DFT results

- TiNi2Sn [Fm-3m], at 8 GPa: GGA-PBEsol stiffness matrix element C44 94.99 GPa, isotropic Poisson ratio (VRH) 0.389
- CaWO4 [I41/a]: PET-OMAD-S (machine-learned potential) stiffness matrix element C44 27.99 GPa, isotropic Poisson ratio (VRH) 0.345, longitudinal sound speed in the polycrystalline material 4.389 km/s, transverse wave speed c_T in a polycrystalline solid 2.136 km/s, Debye temperature from elastic constants 305.4 K [experiment: C44 = 34 GPa (single crystal, 293 K), Poisson's ratio = 0.293 (tetragonal, 295 K, Hill average of single-crystal elastic constants), longitudinal speed of sound = 4.697 km/s (tetragonal, 293 K, Hill average of measured adiabatic single-crystal elastic constants), transverse speed of sound = 2.466 km/s (tetragonal, 293 K, Hill average of measured adiabatic single-crystal elastic constants), Debye temperature = 349.5 K (tetragonal, 293 K, from elastic constants, Hill average of measured adiabatic single-crystal elastic constants)]
- TaVC2 [R3m]: PET-OMat-S (machine-learned potential) stiffness matrix element C44 49.88 GPa, isotropic Poisson ratio (VRH) 0.376, longitudinal sound speed in the polycrystalline material 5.721 km/s, transverse wave speed c_T in a polycrystalline solid 2.552 km/s, Debye temperature from elastic constants 366.0 K
- AlB2-type VB2 [P6/mmm], at 15 GPa: PET-OMAD-S (machine-learned potential) stiffness matrix element C44 269.9 GPa, isotropic Poisson ratio (VRH) 0.179, longitudinal sound speed in the polycrystalline material 10.92 km/s, transverse wave speed c_T in a polycrystalline solid 6.830 km/s, Debye temperature from elastic constants 1156 K [experiment: VB2 (P6/mmm) at ambient pressure: Debye temperature = 693 K (calorimetric, low temperature, acoustic modes only convention, low-temperature heat capacity)]
- Ru2GeTa [P4/mmm]: MACE-MPA-0 (machine-learned potential) (remark: doubtful: the cell is unstable against strain in DFT) stiffness matrix element C44 101.1 GPa, isotropic Poisson ratio (VRH) 0.366, longitudinal sound speed in the polycrystalline material 5.224 km/s, transverse wave speed c_T in a polycrystalline solid 2.400 km/s, Debye temperature from elastic constants 327.6 K
- SnSi3 [P-4m2]: GGA-PBEsol stiffness matrix element C44 55.94 GPa, isotropic Poisson ratio (VRH) 0.248, Vickers hardness (empirical model) 6.954 GPa, longitudinal sound speed in the polycrystalline material 6.151 km/s, transverse wave speed c_T in a polycrystalline solid 3.560 km/s, Debye temperature from elastic constants 412.5 K
- TiPtCoAl [P4mm]: PET-OMat-S (machine-learned potential) stiffness matrix element C44 77.35 GPa, isotropic Poisson ratio (VRH) 0.355, longitudinal sound speed in the polycrystalline material 4.682 km/s, transverse wave speed c_T in a polycrystalline solid 2.219 km/s, Debye temperature from elastic constants 307.4 K
- 4H-Ge [P63/mmc]: GGA-PBEsol stiffness matrix element C44 39.41 GPa, isotropic Poisson ratio (VRH) 0.217, Vickers hardness (empirical model) 6.846 GPa, longitudinal sound speed in the polycrystalline material 4.869 km/s, transverse wave speed c_T in a polycrystalline solid 2.928 km/s, Debye temperature from elastic constants 340.0 K [experiment: Ge (Fd-3m): microindentation hardness = 7.644 GPa, longitudinal speed of sound = 5400 m/s (low frequency), transverse speed of sound = 3.1 km/s (293 K); Ge (diamond cubic, Fd-3m): Poisson's ratio = 0.278 (125 to 375 K); Ge (diamond type, Fd-3m): Debye temperature = 360 K]
- scheelite-type ZrSiO4: PET-OMAD-S (machine-learned potential) stiffness matrix element C44 91.48 GPa, isotropic Poisson ratio (VRH) 0.303, longitudinal sound speed in the polycrystalline material 8.532 km/s, transverse wave speed c_T in a polycrystalline solid 4.537 km/s, Debye temperature from elastic constants 706.0 K [experiment: ZrSiO4 (zircon (metamict)): transverse speed of sound = 4.086 km/s (298 K, metamict, radiation-damaged; Hill average, ultrasonic pulse); ZrSiO4 (zircon, I41/amd): Poisson's ratio = 0.25 (298 K), Debye temperature = 725 K (from elastic constants set iii); ZrSiO4 (zircon, metamict): longitudinal speed of sound = 8.308 km/s (single crystal, 298 K, metamict (radiation-damaged), Hill average from single-crystal elastic constants, ultrasonic pulse)]
- WMo2 [I4/mmm]: EAM (force field) stiffness matrix element C44 125.9 GPa, isotropic Poisson ratio (VRH) 0.307, longitudinal sound speed in the polycrystalline material 6.019 km/s, transverse wave speed c_T in a polycrystalline solid 3.177 km/s, Debye temperature from elastic constants 421.4 K
- MgGeN2 [R3m], under biaxial strain of +1.2% in the (0001) plane: GGA-PBEsol stiffness matrix element C44 54.73 GPa, elastic strain energy 3.234 meV atom⁻¹, mean biaxial stress (tension positive) 3.766 GPa, isotropic Poisson ratio (VRH) 0.272, longitudinal sound speed in the polycrystalline material 7.170 km/s, transverse wave speed c_T in a polycrystalline solid 4.012 km/s
- SnGeSe4 [I-4]: PET-OMAD-S (machine-learned potential) stiffness matrix element C44 17.37 GPa, isotropic Poisson ratio (VRH) 0.223, longitudinal sound speed in the polycrystalline material 2.263 km/s, transverse wave speed c_T in a polycrystalline solid 1.351 km/s, Debye temperature from elastic constants 146.4 K
- NiCuIn [I4mm]: MACE-MPA-0 (machine-learned potential) stiffness matrix element C44 58.99 GPa, isotropic Poisson ratio (VRH) 0.389
- InScN2 [P-4m2]: PET-OMat-S (machine-learned potential) stiffness matrix element C44 57.18 GPa, isotropic Poisson ratio (VRH) 0.338, longitudinal sound speed in the polycrystalline material 6.062 km/s, transverse wave speed c_T in a polycrystalline solid 3.000 km/s, Debye temperature from elastic constants 403.1 K
- low cristobalite (SiO2), at 1.5 gigapascals: PET-OMAD-S (machine-learned potential) stiffness matrix element C44 65.60 GPa, isotropic Poisson ratio (VRH) -0.098, longitudinal sound speed in the polycrystalline material 5.164 km/s, transverse wave speed c_T in a polycrystalline solid 3.811 km/s, Debye temperature from elastic constants 514.9 K [experiment: SiO2 (P43212) at ambient pressure: C44 = 67.2 GPa (Brillouin scattering); SiO2 (amorphous) at ambient pressure: transverse speed of sound = 3764 m/s, or 3.764 km/s (293 K); SiO2 (amorphous, fused quartz) at ambient pressure: longitudinal speed of sound = 5.96 km/s; SiO2 (α-cristobalite, P41212) at ambient pressure: Poisson's ratio = -0.16 (average over directions), Debye temperature = 475 K (calorimetric, low-temperature limit, approximate)]
- zinc-blende InP [F-43m]: GGA-PBEsol stiffness matrix element C44 43.28 GPa, isotropic Poisson ratio (VRH) 0.293, Vickers hardness (empirical model) 4.873 GPa, longitudinal sound speed in the polycrystalline material 4.800 km/s, transverse wave speed c_T in a polycrystalline solid 2.599 km/s, Debye temperature from elastic constants 294.0 K [experiment: C44 = 46 GPa (cubic ZnS structure), Poisson's ratio = 0.36, nanoindentation hardness = 5.1 GPa, longitudinal speed of sound = 5.16 km/s, transverse speed of sound = 3.08 km/s, Debye temperature = 424 K (sphalerite, 200 K, calorimetric, from heat capacity at the stated temperature)]